{"formula": "LiRu2W", "sg": "Fm-3m, cubic", "xc": "r2SCAN-L", "ΔHf [eV/atom]": -0.1}
{"formula": "Al4PAs3", "sg": "Pmm2", "xc": "DFT-r2SCAN", "remark": "without LO-TO splitting", "highest optical phonon frequency at Γ [cm⁻¹]": 420}
{"formula": "InAg2Ca", "sg": "Fm-3m, cubic", "case": "P = 6 GPa", "xc": "DFT-r2SCAN", "mean atomic volume [Å^3/atom]": 20}
{"formula": "PdRh3Ca2", "sg": "R-3m, rhombohedral", "case": "at the lattice parameters of Ca2Rh3Ni", "xc": "DFT-r2SCAN", "remark": "without LO-TO splitting", "highest optical phonon frequency at Γ [cm⁻¹]": 305}
{"formula": "Zn3BeTe4", "sg": "P-43m, cubic", "case": "+1.5% (111) biaxial strain", "xc": "SevenNet-l3i5 (machine-learned potential)", "mean atomic volume [Å^3/atom]": 29}
{"formula": "PbCdC4N4S4", "sg": "C2, monoclinic", "xc": "SevenNet-l3i5 (machine-learned potential)", "ΔHf [eV/atom]": 0.1}
{"formula": "LaCaSi2", "sg": "Cmcm, orthorhombic", "case": "at the lattice parameters of BaLaSi2", "xc": "DFT-PBEsol", "electron-phonon interaction constant lambda": 0.354, "conduction-electron mean free path at 300 K [nm]": 5.359}
{"formula": "Ga2In2AsP2Sb", "sg": "P2, monoclinic", "xc": "SevenNet-l3i5 (machine-learned potential)", "mean atomic volume [Å^3/atom]": 26}
{"formula": "AuPd3", "sg": "R-3m, rhombohedral", "xc": "N12", "mean atomic volume [Å^3/atom]": 15}
{"formula": "GaCuSSe", "sg": "I212121, orthorhombic", "expt.": "GaCuSSe (I-42d): optical gap = 1.92 eV (absorption)", "xc": "PBE0", "computed smallest direct gap [eV]": 2.389}
{"formula": "ordered CaSe0.25Te0.75", "sg": "Cmmm, orthorhombic", "xc": "DFT-PBEsol", "computed smallest direct gap [eV]": 1.346}
{"formula": "hexagonal-diamond germanium", "sg": "P63/mmc, hexagonal", "expt.": "highest zone-centre phonon = 299 cm⁻¹ (4-layer polytype, powder, Raman)", "xc": "DFT-r2SCAN", "remark": "without LO-TO splitting", "highest optical phonon frequency at Γ [cm⁻¹]": 295}
{"formula": "Na2K4PAs", "sg": "P-6m2, hexagonal", "xc": "HISS", "C13 [GPa]": 8.95, "C33 [GPa]": 30.16, "C44 [GPa]": 10.69, "ν (Hill average)": 0.233, "polycrystalline longitudinal sound velocity [km s⁻¹]": 4.109, "polycrystalline shear wave velocity [km s⁻¹]": 2.425}
{"formula": "BaSrCa2O2S2", "sg": "P3m1", "xc": "MACE-MPA-0 (machine-learned potential)", "mean atomic volume [Å^3/atom]": 25}
{"formula": "Al2GaInSb4", "sg": "P-42m, tetragonal", "xc": "DFT-PBEsol", "computed bandgap [eV]": 0.3}
{"formula": "In4PAsBi2", "sg": "P-42m, tetragonal", "case": "at the lattice parameters of In4PAsSb2", "xc": "DFT-HSE06", "computed bandgap [eV]": 0.0}
{"formula": "WC-type NbN", "sg": "P-6m2", "case": "+1.2% shear strain between [11-20] and [0001]", "xc": "MACE-MPA-0 (machine-learned potential)", "strain energy [meV/atom]": 0.692, "stress in shear [GPa]": 1.664}
{"formula": "AlHg2AgSe4", "sg": "I-42m, tetragonal", "xc": "DFT-PBEsol", "C44 [GPa]": 22.64, "ν (Hill average)": 0.369, "polycrystalline longitudinal sound velocity [km s⁻¹]": 3.399, "polycrystalline shear wave velocity [km s⁻¹]": 1.550, "ΘD (elastic) [K]": 174.7}
{"formula": "Ga2Na2TeSe3", "sg": "C2, monoclinic", "xc": "r2SCAN+D3(BJ)", "directionally averaged hole effective mass (harmonic mean) [m0]": 0.515}
{"formula": "lithium tetrachlorogallate", "sg": "I-4, tetragonal", "xc": "BEEF-vdW", "remark": "doubtful: it relaxed to a cell whose proportions differ from the given one's by over 8%", "ΔHf [eV/atom]": -1.5}
{"formula": "CdPb2Se3", "sg": "P-3m1, trigonal", "xc": "DFT-PBEsol", "crystallographic density Dx [g cm⁻³]": 8.041, "mean NN distance [angstrom]": 2.939, "unit-cell edge length a [angstrom]": 4.211, "unit-cell edge length c [angstrom]": 10.27, "Cd-site bond length averaged over the 6 nearest neighbours [angstrom]": 2.852}
{"formula": "L10 manganese aluminum", "case": "uniaxially strained by +1% along [100]", "xc": "DFT-HSE06", "computed bandgap [eV]": 0.0}
{"formula": "Ag5Ca", "sg": "F-43m, cubic", "xc": "MACE-MPA-0 (machine-learned potential)", "remark": "without LO-TO splitting", "highest optical phonon frequency at Γ [cm⁻¹]": 207}
{"formula": "Al6Cu2RuFe3", "sg": "I4mm, tetragonal", "xc": "rVV10+SOC", "density of states N(E) averaged over approximately EF ± 0.4 eV [states/eV per atom]": 0.738, "largest on-site spin moment [Bohr magnetons]": 0.742, "maximum on-site orbital magnetic moment (absolute value) [Bohr magnetons]": 0.039}